tetragonal Au2BaF12 (No. 115) was studied in r2SCAN+rVV10, where its gap slope with pressure equals -118 meV/GPa, its calculated gap slope with log volume equals 2.18 eV, its calculated least direct gap slope with log volume equals 2.05 eV and its hydrostatic bulk modulus equals 18.4 GPa.

Within r2SCAN+rVV10, K7O2I3 (Cmmm) is found to have a gap slope with pressure of 104 meV/GPa, a calculated gap slope with log volume of -1.61 eV, a calculated least direct gap slope with log volume of -1.68 eV and a hydrostatic bulk modulus of 15.4 GPa.

Within r²SCAN, orthorhombic NbRhSr4O8 (No. 65) is found to have a gap slope with pressure of 25.6 meV/GPa, a calculated gap slope with log volume of -3.60 eV, a calculated least direct gap slope with log volume of -5.08 eV and a hydrostatic bulk modulus of 141 GPa.

Within r²SCAN, PdSb2O6 (P42/mnm) is found to have a gap slope with pressure of 8.8 meV/GPa, a calculated gap slope with log volume of -1.71 eV, a calculated least direct gap slope with log volume of -1.16 eV, a log moment slope with log volume of -0.06 and a hydrostatic bulk modulus of 194 GPa.

triclinic C12H19N3O2 (No. 2) was studied in r2SCAN+rVV10, where its gap slope with pressure equals -72.8 meV/GPa, its calculated gap slope with log volume equals 0.80 eV, its calculated least direct gap slope with log volume equals 0.63 eV and its hydrostatic bulk modulus equals 11.1 GPa.

monoclinic Nb4Ag2O11 (No. 9) was studied in r²SCAN, where its gap slope with pressure equals -3.5 meV/GPa, its calculated gap slope with log volume equals 0.49 eV, its calculated least direct gap slope with log volume equals 0.18 eV and its hydrostatic bulk modulus equals 139 GPa.

Within r2SCAN+rVV10, monoclinic Ti2TeSe6 (No. 12) is found to have a gap slope with pressure of -102 meV/GPa, a calculated gap slope with log volume of 2.74 eV, a calculated least direct gap slope with log volume of 1.47 eV and a hydrostatic bulk modulus of 26.8 GPa.

tetragonal Sr4SbAsO (No. 107) was studied in r2SCAN+rVV10, where its gap slope with pressure equals -32.4 meV/GPa, its calculated gap slope with log volume equals 1.51 eV, its calculated least direct gap slope with log volume equals 1.58 eV and its hydrostatic bulk modulus equals 46.6 GPa.

When Bi2Mg2Ca (P-3m1) is measured, the bulk modulus is 36 GPa (resonant ultrasound spectroscopy). trigonal Bi2Mg2Ca (No. 164) was studied in r2SCAN+rVV10, where its gap slope with pressure equals -25.4 meV/GPa, its calculated gap slope with log volume equals 1.01 eV, its calculated least direct gap slope with log volume equals -4.04 eV and its hydrostatic bulk modulus equals 39.9 GPa.

Within r2SCAN+U, monoclinic Au2NiF8 (No. 14) is found to have a gap slope with pressure of -36.9 meV/GPa, a calculated gap slope with log volume of 0.95 eV, a calculated least direct gap slope with log volume of 0.65 eV, a log moment slope with log volume of -0.02 and a hydrostatic bulk modulus of 25.7 GPa.

trigonal GaInGeF6 (No. 156) was studied in r2SCAN+rVV10, where its gap slope with pressure equals -487 meV/GPa, its calculated gap slope with log volume equals 4.46 eV, its calculated least direct gap slope with log volume equals 3.74 eV and its hydrostatic bulk modulus equals 9.1 GPa.

monoclinic Ba6Se5S (No. 12) was studied in r2SCAN+rVV10, where its gap slope with pressure equals -38.0 meV/GPa, its calculated gap slope with log volume equals 1.58 eV, its calculated least direct gap slope with log volume equals 2.03 eV and its hydrostatic bulk modulus equals 41.6 GPa.

Within r2SCAN+rVV10, triclinic C18H32O22Y2 (No. 2) is found to have a gap slope with pressure of -67.1 meV/GPa, a calculated gap slope with log volume of 1.47 eV, a calculated least direct gap slope with log volume of 1.42 eV and a hydrostatic bulk modulus of 22.0 GPa.

VO2F (Cc) was studied in r²SCAN, where its gap slope with pressure equals 35.5 meV/GPa, its calculated gap slope with log volume equals -0.84 eV, its calculated least direct gap slope with log volume equals -1.40 eV and its hydrostatic bulk modulus equals 23.6 GPa.

Within r2SCAN+rVV10, monoclinic MnY4Se7 (No. 8) is found to have a gap slope with pressure of -38.4 meV/GPa, a calculated gap slope with log volume of 2.62 eV, a calculated least direct gap slope with log volume of 3.24 eV, a log moment slope with log volume of 0.11 and a hydrostatic bulk modulus of 68.1 GPa.

Within r2SCAN+U, Li6CoCl8 (Fm-3m) is found to have a gap slope with pressure of -40.0 meV/GPa, a calculated gap slope with log volume of 1.24 eV, a calculated least direct gap slope with log volume of 1.24 eV, a log moment slope with log volume of 0.00 and a hydrostatic bulk modulus of 30.9 GPa.

Within r2SCAN+rVV10, orthorhombic NbS8P2 (No. 64) is found to have a gap slope with pressure of -29.3 meV/GPa, a calculated gap slope with log volume of 0.30 eV, a calculated least direct gap slope with log volume of 0.25 eV and a hydrostatic bulk modulus of 10.2 GPa.

Within r²SCAN, triclinic GaInZnSeS3 (No. 1) is found to have a gap slope with pressure of 67.7 meV/GPa, a calculated gap slope with log volume of -2.89 eV, a calculated least direct gap slope with log volume of -2.89 eV and a hydrostatic bulk modulus of 42.7 GPa.

triclinic C4H14N2O7S2Zn (No. 2) was studied in r2SCAN+rVV10, where its gap slope with pressure equals 79.0 meV/GPa, its calculated gap slope with log volume equals -1.88 eV, its calculated least direct gap slope with log volume equals -2.43 eV and its hydrostatic bulk modulus equals 23.8 GPa.

Within r²SCAN, tetragonal Cu2Sr2TeSF2 (No. 99) is found to have a gap slope with pressure of 68.7 meV/GPa, a calculated gap slope with log volume of -4.42 eV, a calculated least direct gap slope with log volume of -4.42 eV and a hydrostatic bulk modulus of 64.4 GPa.

trigonal VMgAsO6 (No. 163) was studied in r²SCAN, where its gap slope with pressure equals -1.9 meV/GPa, its calculated gap slope with log volume equals 0.26 eV, its calculated least direct gap slope with log volume equals 1.17 eV and its hydrostatic bulk modulus equals 135 GPa.

orthorhombic Cd4TeSe3 (No. 25) was studied in r2SCAN+rVV10, where its gap slope with pressure equals 43.1 meV/GPa, its calculated gap slope with log volume equals -2.18 eV, its calculated least direct gap slope with log volume equals -2.18 eV and its hydrostatic bulk modulus equals 50.7 GPa.

Within r²SCAN, monoclinic CrLa2O6 (No. 15) is found to have a gap slope with pressure of -24.3 meV/GPa, a calculated gap slope with log volume of 2.64 eV, a calculated least direct gap slope with log volume of 3.07 eV and a hydrostatic bulk modulus of 109 GPa.

Ruddlesden–Popper FeSr2O3F was studied in r2SCAN+U, where its gap slope with pressure equals -6.1 meV/GPa, its calculated gap slope with log volume equals 0.66 eV, its calculated least direct gap slope with log volume equals 0.32 eV, its log moment slope with log volume equals 0.13 and its hydrostatic bulk modulus equals 109 GPa.